Computed values

(100) Ga3Al2As5 surface (Imm2), 6.1 Å film by SCAN -> calculated band gap 0.5 eV [observed: Al0.40Ga0.60As (alloy, F-43m): band gap 1.92 eV (film, 296 K, band-edge photoluminescence peak energy, composition by AES)]
PtNiGeSi (P2_1/m) by SevenNet-l3i5 (machine-learned potential) (remark: without LO-TO splitting) -> highest zone-center phonon frequency 332 cm⁻¹
Cu2O (Pn-3m) by LDA (remark: doubtful: it includes the strain energy of another functional's geometry) -> formation energy -0.5 eV per atom [observed: formation enthalpy -167 kJ/mol (Cu2O type, 298 K)]
RuCoPd2Si8 (R-3m) by GGA-PBE -> density of states within about 0.4 eV of the Fermi level 0.297 states/eV per atom
(100) Bi2NbVO8 surface (I-4m2), 7.4 Å film by r²SCAN -> electron affinity 4.1 eV
BiSbSe2Te (R3m), sheet, 1 layer by r2SCAN+D3(BJ) -> hole mass (harmonic mean over directions) 0.485 m_e
Li2Mg (Cmcm), neutral point defect Li_Mg, 36-atom cell by GGA-PBEsol -> density of states within about 0.4 eV of the Fermi level 0.487 states/eV per atom
PdNb2S6 (C2/m) by LDA (remark: doubtful: it includes the strain energy of another functional's geometry) -> formation energy -1.0 eV per atom
TiRu2 (I4_1/amd) by PET-MAD-S 1.6 (machine-learned potential) -> volume 14 Å³ per atom
Al4P2AsSb (Pmm2) by PET-OMat-S (machine-learned potential) -> volume 24 Å³ per atom
(100) In3As2Sb surface (I-4m2), 8.8 Å film by LDA -> electron affinity 4.2 eV
(100) Si3Ge2Sn surface (Imm2), 4.1 Å film, hydrogen-capped by HSE -> electron affinity 3.0 eV
(100) HfSiSe surface (P4/nmm), 7.1 Å film by GGA-PBEsol -> calculated smallest direct gap 0.256 eV
(001) orthorhombic InS surface (Pnnm), 7.9 Å film by HSE -> calculated smallest direct gap 2.183 eV [observed: bulk InS (Pnnm): smallest direct gap 2.44 eV (single crystal, 300 K, optical measurements)]
(11-20) Li2NbBiO6 surface (R-3), 10.4 Å film by HSE06@PBE -> ionization potential 8.4 eV
(010) BaSnS2 surface (P2_1/c), 6.0 Å film by HSE06@PBE -> electron affinity 1.6 eV
(100) TiTaS2 surface (Imm2), 9.8 Å film by PET-MAD-S 1.6 (machine-learned potential) -> surface energy 1.5 J/m²
Al3InN4 (P-43m), point defect Ga_In, 1 in 4 by SevenNet-l3i5 (machine-learned potential) -> substitution energy -1.6 eV
Sc3In2N5 (C2/m), point defect Zn_In, 1 in 6 by LDA (remark: doubtful: it includes the strain energy of another functional's geometry) -> substitution energy 1.0 eV
(11-20) Sr2OS surface (R-3m), 4.0 Å film by HSE06@PBE -> electron affinity 1.8 eV
hexagonal GaTe (P63/mmc), sheet, 3 layers by PBE+D3(BJ) -> mean distance to the nearest neighbour 2.561 Å, height between the outermost atoms 21.75 Å, mean spacing of the layers 8.368 Å
cementite (Fe3C) (Pnma), (100) surface, 5.0 Å film by GGA-PBE -> surface energy 2.8 J/m²
Si2GeN4 (P1) by B3LYP -> calculated band gap 5.9 eV
ZrSi4GeN8 (I-4) by GGA-PBEsol -> mean electron effective mass 0.47 electron masses
Si13C3 (Pm), neutral point defect Cu_i, 32-atom cell by GGA-PBE -> density of states within about 0.4 eV of the Fermi level 0.140 states/eV per atom
AlGaSb2 (C222) by GGA-PBEsol -> density 6.196 g/cm³, mean distance to the nearest neighbour 2.805 Å, lattice constant a 3.126 Å, lattice constant b 22.89 Å, lattice constant c 7.645 Å, mean distance from Al to its 6 nearest neighbours 2.911 Å
InGa2Al3N6 (P1), point defect Si_Ga (site 2 of 2), 1 in 4 by GGA-PBE -> substitution energy 0.0 eV
TaMo2ReS8 (Pmm2), point defect Br_S (next to 1 Mo and 2 Ta), 1 in 16 by r2SCAN+rVV10 (remark: doubtful: it includes the strain energy of another functional's geometry) -> substitution energy 0.1 eV
Sn2Si3CGe4 (Imm2), point defect Al_Si (site 3 of 3), 1 in 9 by GGA-PBE -> substitution energy 0.0 eV
corundum-type In2O3 (R-3c), (0001) surface, 7.3 Å film by GGA-PBEsol -> ionization potential 6.7 eV [observed: In2O3 (Ia-3): ionisation energy 8.15 eV]
Na5SrCaP3 (I-4m2) by HSE06@PBE -> calculated band gap 1.3 eV
ZrSnTe4 (P2/m), sheet, 2 layers by PBE+D3(BJ) -> work function 5.2 eV